DFT results

[r2SCAN meta-GGA] Ag₂CO₃ (P2₁/m, No. 11), 5 GPa (remark: without LO-TO splitting): maximum zone-center phonon frequency (no LO-TO splitting) = 1548 cm-1
[MACE-MPA-0 (machine-learned potential)] Pd6Cu2AuZn3 (Cmmm): transverse wave speed c_T in a polycrystalline solid = 1.959 km s⁻¹, Debye temperature from elastic wave velocities = 268.4 K
[r2SCAN meta-GGA] Mg₂HfO₄ (C2/m, No. 12): static k value = 13.1
[rev-vdW-DF2] ScNbO₄ (C2/c, No. 15): conduction-band effective mass = 1.50 m0
[HSE06 hybrid DFT] CdHg4Zn3S8 (R3m): conduction-band effective mass = 0.12 m0
[DFT (PBEsol)] Zr₂TiRh (P4/mmm, No. 123): C13 = 109.2 GPa, C33 = 174.5 GPa, C44 = 55.02 GPa, isotropically averaged Drude plasma energy = 4.160 eV, in-plane Drude plasma frequency = 4.390 eV, c-axis Drude plasma frequency = 3.656 eV
[DFT (PBEsol)] HfWN (P31m, No. 157): D(E) averaged from about 0.2 eV below to about 0.2 eV above E_F = 0.296 states/eV per atom, shear modulus (VRH average) = 155.8 GPa, modulus of elasticity (Hill average) = 393.7 GPa, C11 = 485.7 GPa, C12 = 142.6 GPa, C13 = 195.2 GPa
[DFT-LDA] TaTi3C2N2 (P4/mmm), on the lattice of HfTi3C2N2: D(E) averaged from about 0.2 eV below to about 0.2 eV above E_F = 0.375 states/eV per atom
[HSE06 hybrid DFT] FePtNi2 (F222): D(E) averaged from about 0.4 eV below to about 0.4 eV above E_F = 0.287 states/eV per atom, spin polarization near the Fermi level = -34.71 %, largest single-site spin moment (m_max) = 3.574 Bohr magnetons
[PBEsol+SOC] SiSn (P4̄m2, No. 115): D(E) averaged from about 0.2 eV below to about 0.2 eV above E_F = 0.077 states/eV per atom
[DFT (PBEsol)] Sr₂OsRuFe₂Si₄ (C222, No. 21) (remark: not the ground state): magnetic moment per atom = 0.19 Bohr magnetons per atom
[DFT (PBEsol)] α-quartz SiO2 (P3221), +1.5% uniaxial strain along [0001]: V/N = 13.0 Å^3/atom; vs expt.: unstrained SiO2 (P3221): volume 12.56 Å³/atom (diffraction)
[MACE-MPA-0 (machine-learned potential)] Sr₂Cu₂Al (Immm, No. 71): V/N = 25.9 Å^3/atom
[PET-MAD-S 1.6 (machine-learned potential)] GeSiN₂O (Cm, No. 8), +1% (001) biaxial strain: V/N = 13.0 Å^3/atom
[HSE06 hybrid DFT] Ba₂Ca₂As₂O (I4/mmm, No. 139): calculated minimum direct band gap = 1.098 eV
[rVV10] 1T-NbTe₂ (remark: without LO-TO splitting): maximum zone-center phonon frequency (no LO-TO splitting) = 244 cm-1; vs expt.: NbTe2 (monoclinic distorted 1T, C2/m): highest zone-centre phonon 254.1 cm⁻¹ (Raman spectroscopy)